At the WC level, the indium fluoride InF (Pm$\bar{3}$m) shows a cell volume per atom of 17.3 Å3/atom.

According to MACE-MPA-0 (machine-learned potential), the rubidium indium sulfide RbInS$_{2}$ (P6$_{3}$/mmc) has a cell volume per atom of 25.9 Å3/atom. Experimentally, RbInS2 (C2/c) has a volume of 29.33 Å³/atom (diffraction).

According to PET-MAD-S 1.6+D3(BJ) (machine-learned potential), Ga4Te2SeS (P3m1) has a cell volume per atom of 26.5 Å3/atom.

According to CHGNet 0.3.0 (machine-learned potential), Al$_{12}$As$_{9}$SbP$_{2}$ (Pm) ((010) in-plane biaxial strain of -1.2%) has a cell volume per atom of 23.2 Å3/atom.

According to r2SCAN, the tungsten oxide WO$_{3}$ (P4/nmm) ((001) in-plane biaxial strain of -2%) has a cell volume per atom of 13.8 Å3/atom. As measured, unstrained WO3 (P4/nmm) has a volume of 13.83 Å³/atom (diffraction).

According to PBEsol, the sodium tungsten thallium fluoride Na$_{2}$WTlF$_{6}$ (Fm$\bar{3}$m) has a cell volume per atom of 20.0 Å3/atom.

According to PBE, TaSiC$_{2}$ (P6$_{3}$mc) has a cell volume per atom of 12.4 Å3/atom.

At the MACE-MPA-0+D3(BJ) (machine-learned potential) level, TiSn3S5Se3 (Pm) shows a cell volume per atom of 22.2 Å3/atom.

According to non-SCC DFTB (tight binding), high quartz (SiO$_{2}$) ((0001) in-plane biaxial strain of +1%) has a cell volume per atom of 13.1 Å3/atom. As measured, unstrained SiO2 (P6222) has a volume of 13.23 Å³/atom (diffraction).

According to SevenNet-0 (machine-learned potential), ordered LiTa$_{0.5}$Nb$_{0.5}$O$_{3}$ (R3) has a cell volume per atom of 11.6 Å3/atom.

According to PBEsol, ordered Ge$_{0.25}$Si$_{0.75}$ (R3m) ((0001) in-plane biaxial strain of -2.4%) has a cell volume per atom of 20.0 Å3/atom.

According to PBEsol, the titanium molybdenum nitride TiMoN (C2) has a cell volume per atom of 11.8 Å3/atom.